* NbHfCaKO₆ (F4̄3m, cubic): GGA-PBEsol volume 13.0 Å³/atom
* LiSbS₂ (Pmmm, orthorhombic): PET-OMat-S (machine-learned potential) volume 23.0 Å³/atom
* vacancy-ordered double perovskite Cs₂TeCl₆: GGA-PBEsol volume 31.5 Å³/atom [observed: volume = 31.65 Å³/atom (diffraction)]
* ordered W₀.₇₅Mo₀.₂₅O₃ (Pmm2, orthorhombic), ε_[010] = -1.2%, uniaxial: GGA-PBE volume 14.3 Å³/atom